{"formula": "FeCoGaGe", "sg": "P4/mmm", "case": "2/2 SL", "xc": "MACE-MPA-0 (machine-learned potential)", "volume per atom [Å^3/atom]": 12.0}
{"formula": "cubic perovskite lead metastannate", "xc": "PBEsol", "volume per atom [Å^3/atom]": 13.5, "experiment": "PbSnO3 (Fd-3m): volume = 15.39 Å³/atom (diffraction)"}
{"formula": "MgZnS2", "sg": "P3m1", "case": "2/2 SL", "xc": "BLYP+U", "volume per atom [Å^3/atom]": 22.6}
{"formula": "2H-gallium(III) arsenide", "xc": "HSE06", "volume per atom [Å^3/atom]": 22.9, "experiment": "GaAs (F-43m): volume = 22.59 Å³/atom (diffraction)"}
{"formula": "Sr2AgPdAu8", "sg": "P-6m2", "case": "2/2 SL", "xc": "PET-MAD-S 1.6 (machine-learned potential)", "volume per atom [Å^3/atom]": 21.2}
{"formula": "FeReAu2Ga4", "sg": "P2/m", "case": "2/2 SL", "xc": "r²SCAN", "remark": "doubtful", "volume per atom [Å^3/atom]": 15.8}
{"formula": "AlGaSe3", "sg": "Pmm2", "case": "1/1 SL", "xc": "PET-MAD-S 1.6 (machine-learned potential)", "volume per atom [Å^3/atom]": 25.3}
{"formula": "BaCaZrPbO6", "sg": "Cm", "case": "1/1 SL", "xc": "r²SCAN", "volume per atom [Å^3/atom]": 14.4}
{"formula": "Ta4ReWMn2", "sg": "Pmm2", "xc": "HSE06", "volume per atom [Å^3/atom]": 15.4}
{"formula": "Nb2RuCo3", "sg": "R-3m", "xc": "PBEsol", "volume per atom [Å^3/atom]": 12.9}
{"formula": "Zr2HfGeO8", "sg": "P-1", "case": "2/2 SL", "xc": "PBEsol", "volume per atom [Å^3/atom]": 10.9}
{"formula": "WNbSe4", "sg": "P-6m2", "xc": "r²SCAN+D3(BJ)", "volume per atom [Å^3/atom]": 21.3}